DFT results

Formula	Symmetry	Case	experimental value	Functional	Remark	Result
Au4NbCa3	P4/mmm, No. 123	-	-	PET-MAD-S 1.6 (machine-learned potential)	-	volume 22 Å^3/atom
ZnCuO2	P3m1, No. 156	-	-	LDA	doubtful: it includes the strain energy of another functional's geometry	formation energy from the elements -1.1 eV atom⁻¹
C4H10NO5Re	Pca21	at 1 GPa	-	TASK	-	computed band gap 4.4 eV
ZrNbSe2Te2	P-3m1	-	-	HSE06	-	density of states N(E) averaged over approximately EF ± 0.2 eV 0.445 states/eV per atom
Al2Pt2CoCrTi2	F222, No. 22	-	-	PET-OMat-S (machine-learned potential)	-	speed of sound (shear waves, polycrystal) 2.673 km/s; Debye temperature ΘD from the average sound velocity 368.7 K
Al4CuGdGe2	R-3m, No. 166	-	-	PET-OMat-S (machine-learned potential)	without LO-TO splitting	highest optical phonon frequency at Γ 291 cm⁻¹
Ni2PtCo3	P3m1, No. 156	-	-	MS-PBEl	doubtful: it includes the strain energy of another functional's geometry	formation energy from the elements 0.0 eV atom⁻¹
NaCl-type neptunium monophosphide	-	-	-	r²SCAN	-	net spin moment 1.9 μ_B/atom
YRh2GaGe	P4/nmm	-	-	r²SCAN	-	computed band gap 0.0 eV
CuV2O6 (copper metavanadate)	P-1, No. 2	(001) in-plane biaxial strain of -2.4%	unstrained CuV2O6 (triclinic, P-1): ordered moment 0.7 μB (for Cu, 0 K, powder neutron diffraction with NMR extrapolation)	mBJ	-	highest spin magnetic moment among all atomic sites 0.796 Bohr magnetons
TiCo6Al6	Immm	-	-	PBEsol	-	a-axis length 4.863 Å; lattice parameter b 7.987 Å; cell length c 8.342 Å; density 5.775 g/cm³; mean nearest-neighbour distance 2.450 Å; d_min(Ti–first shell) 2.637 Å
Ce4CuIn3	P4/mmm	-	-	PBEsol	-	density of states N(E) averaged over approximately EF ± 0.2 eV 2.415 states/eV per atom
MgNa4Si2Se6	C2, No. 5	under uniaxial strain of -2% in the [100] direction	-	LAK	-	average electron effective mass 0.83 m0
GaCd2AgTe4	Pm, No. 6	-	-	LDA	-	volume 31 Å^3/atom
GaVF3	Pm-3m, No. 221	+2% biaxial (001) strain at constant perpendicular cell length	-	HSE06	-	net spin moment 0.0 μ_B/atom
TiNbSn2As2	P4mm	-	-	r²SCAN	-	a-axis length 3.834 Å; cell length c 8.127 Å; density 7.340 g/cm³; mean nearest-neighbour distance 2.686 Å; d_min(Nb–first shell) 2.711 Å; longest Nb–X distance (X = first-shell neighbor) 2.981 Å
GaSCl	P3m1, No. 156	-	-	PBEsol+D3	doubtful: it includes the strain energy of another functional's geometry	ΔE relative to R3m 0.97 meV/atom
C4H6N6O3	C2/c	-	volume 9.76 Å³/atom (100 K, diffraction)	r²SCAN+D3(BJ)	-	volume 9 Å^3/atom
HfZr6In	Amm2	-0.8% uniaxial strain along [001]	-	HSE12s	-	computed band gap 0.0 eV
Ni5Co	P2/m, No. 10	(100) in-plane biaxial strain of +1%	-	SOGGA11	-	net spin moment 0.8 μ_B/atom
SnAl2SrO6	P-3m1, No. 164	-	-	rev-vdW-DF2	-	shear modulus (VRH average) 53.44 GPa; polycrystalline Young's modulus (Hill) 142.7 GPa; c11 171.5 GPa; c12 99.35 GPa; c13 138.9 GPa
Ni2PtCo5	I4/mmm, No. 139	-	-	PBEsol	-	volume 11 Å^3/atom
CrW3Ta2N6	C2/m, No. 12	-	-	r²SCAN	-	density of states N(E) averaged over approximately EF ± 0.4 eV 0.386 states/eV per atom
Zn4SSeTe2	I-42m, No. 121	-	-	PET-MAD-S 1.6 (machine-learned potential)	-	formation energy from the elements -0.7 eV atom⁻¹
CrNb3ZrN5	Imm2, No. 44	-	-	SevenNet-l3i5 (machine-learned potential)	-	softest optical mode frequency at q = 0 (negative if unstable) -69.24 cm⁻¹
Bi2MgO6	P-31m, No. 162	-	-	PBEsol	-	formation energy from the elements -1.3 eV atom⁻¹
PtTaSe3Te	Cm, No. 8	-	-	SCAN+rVV10	-	volume 24 Å^3/atom
VOCl (vanadium(III) oxychloride)	-	freestanding sheet	-	BLYP	-	WF 5.2 eV
Ca2SnN2	C2/m	-	-	HSE06	-	computed band gap 0.0 eV
Pd3Pt3Y2	Pmmm, No. 47	-	-	LAK	-	computed band gap 0.0 eV
RuLiO3	R-3, No. 148	-	-	HSE06	-	computed minimum vertical band gap 0.274 eV
ordered WS1.5Se0.5	Cm, No. 8	(100) in-plane biaxial strain of -1.2%	-	HSE06@PBE	-	computed minimum vertical band gap 1.975 eV